- Y6PdSb2 (space group P-62m): r²SCAN+rVV10 n(Y 4d) per atom summed over filled states 2.1, mean energy of the filled yttrium 4d states measured from the Fermi level -1.84 eV, n(Pd 4d) per atom summed over filled states 9.2, mean energy of the filled palladium 4d states measured from the Fermi level -3.58 eV, n(Sb 5s) per atom summed over filled states 1.5, mean energy of the filled antimony 5s states measured from the Fermi level -9.94 eV
- Cd1 F6 Na2 Ni1 (space group P2<sub>1</sub>/c): HSE06 calculated smallest valence-to-conduction band separation at the same k-point 5.29 eV
- CsCmO<sub>3</sub> (space group Pm-3m): r2SCAN density of states at the Fermi level 0.76 per eV per atom
- Au2 Bi1 Cs4 Sb1 (space group Amm2): r²SCAN+rVV10 electron effective mass 0.72 m_0
- hexagonal LaBr<sub>3</sub>: r²SCAN+rVV10 electron effective mass 35.00 m_0
- Cr1 Ir1 O4 (space group P2/c): r²SCAN+U Cr–O nearest-neighbor distance 1.93 Å, Ir–O nearest-neighbor distance 1.95 Å
- BaLaAgTe2S (space group Cmcm): r²SCAN+rVV10 shifted to the HSE06 gap calculated onset–gap separation (E<sub>onset</sub> − E<sub>gap</sub>) 0.60 eV, photon energy hν at the 10 per micron onset of direct absorption 2.90 eV, α<sub>dir</sub>(589 nm) 0.075 per μm, maximum theoretical PV efficiency for a 0.5-micrometer-thick absorber (direct absorption only) 12.3 %
- Mn1 Na4 O6 Te1 (space group C2): r²SCAN+U calculated smallest valence-to-conduction band separation at the same k-point 1.77 eV, calculated band-gap energy (incl. SOC) 1.72 eV
- S3 Te1 Y4 (space group P6<sub>3</sub>/mmc): r2SCAN absorption cross section per unit volume of a small sphere in water from 400 to 700 nm 45 μm²/μm³, absorption cross section per unit volume of a small sphere in water from 700 to 1350 nm 5.2 μm²/μm³
- spinel MgTi<sub>2</sub>S<sub>4</sub>: r2SCAN magnetic moment per atom 0.29 μ_B/atom
- Ba1 Se1 (space group R3m): r²SCAN+rVV10 mean atomic volume 36.0 Å³/atom [measured: Ba1 Se1 (Fm-3m): volume 35.94 Å³/atom (diffraction)]
- tugtupite (Na<sub>4</sub>BeAlSi<sub>4</sub>O<sub>12</sub>Cl): r²SCAN with spin–orbit coupling spin splitting of the valence band 0.00 meV, spin splitting Δ<sub>CB</sub> 0.00 meV
- Ti2VC3 (space group Immm): r2SCAN lightness (L*) 75, colour parameter a* 1, b* (CIELAB color) -5, CIELAB chroma 5
- UV3O10 (space group P-1): r²SCAN+U second-order elastic constant C<sub>11</sub> 317 GPa, second-order elastic constant C<sub>12</sub> 110 GPa, second-order elastic constant C<sub>13</sub> 56.1 GPa, second-order elastic constant C<sub>22</sub> 315 GPa, second-order elastic constant C<sub>23</sub> 56.7 GPa, second-order elastic constant C<sub>33</sub> 111 GPa
- Ag1 Au4 Bi1 (space group P6/mmm): HSE06 calculated band gap 0.00 eV
- B1 Ca1 Fe2 Si2 (space group P4/mmm): r2SCAN largest sphere-integrated spin magnetic moment 1.76 μ_B
- Ag1 Ba2 Cl2 O2 (space group I4/mmm): r2SCAN Bader partial charge averaged over Ag sites 0.85 e, Bader partial charge averaged over Ba sites 1.58 e, Bader partial charge averaged over O sites -1.20 e, Bader partial charge averaged over Cl sites -0.81 e
- Ge2 La1 Mg1 Zn1 (space group I-4m2): r2SCAN density of states at the Fermi level 0.41 per eV per atom
- Ni3 Si1 (space group Pmmn): r2SCAN silicon electric field gradient (V<sub>zz</sub>) 0.40 ×10²¹ V/m², EFG asymmetry (Si) 0.80
- Ca2Ir3PdSi4 (space group P-4m2): r2SCAN lightness (L*) 82, colour parameter a* 2, b* (CIELAB color) 12, CIELAB chroma 12
- S1 Se2 Y2 (space group Cmcm): r2SCAN second-order elastic constant C<sub>44</sub> 28.3 GPa, second-order elastic constant C<sub>55</sub> 22.5 GPa, second-order elastic constant C<sub>66</sub> 50.7 GPa
- PbInPuCl6 (space group P-31c): r²SCAN+rVV10 shifted to the HSE06 gap photon energy hν at the 1 per micron onset of direct absorption 3.32 eV, calculated onset–gap separation (E<sub>onset</sub> − E<sub>gap</sub>) 0.24 eV, photon energy hν at the 10 per micron onset of direct absorption 5.65 eV, α<sub>dir</sub>(589 nm) 0.00 per μm, maximum theoretical PV efficiency for a 0.5-micrometer-thick absorber (direct absorption only) 0.9 %
- Cr1 O4 Pa1 (space group Pbcn): HSE06 maximum magnitude of the atomic-sphere moment μ(Cr) 2.43 μ_B
- Na2CoAgH6 (space group P-3m1): r2SCAN electron effective mass in the ab plane 0.68 m_0, electron effective mass along the c axis 0.50 m_0